Computed values

tetragonal BaIn6Ir4 (I-42m, No. 121) was studied in DFT-r2SCAN, where its cell volume per atom equals 22.5 A^3/atom.

tetragonal Y3Zn2 (P4/mmm, No. 123) was studied in DFT-r2SCAN, where its cell volume per atom equals 24.9 A^3/atom.

monoclinic Ag3Br6CeI2 (C2/m, No. 12) was studied in r2SCAN+rVV10, where its cell volume per atom equals 30.5 A^3/atom.

rhombohedral Al7Ca2Cu2Y (R-3m, No. 166) was studied in DFT-r2SCAN, where its cell volume per atom equals 18.7 A^3/atom.

Within DFT-r2SCAN, monoclinic O6PoRb2Tl2 (C2/m, No. 12) is found to have a cell volume per atom of 18.6 A^3/atom.

cubic CuIrMgSc (F-43m, No. 216) was studied in DFT-r2SCAN, where its cell volume per atom equals 15.8 A^3/atom.

Within r2SCAN+U, monoclinic Ni2O6PaTl3 (C2/m, No. 12) is found to have a cell volume per atom of 14.7 A^3/atom.

Within r2SCAN+rVV10, Ag(C4H4N2)(NO2) (C2/c) is found to have a cell volume per atom of 10.2 A^3/atom. Experimentally, it has a volume of 10.95 Å³/atom (220 K, diffraction).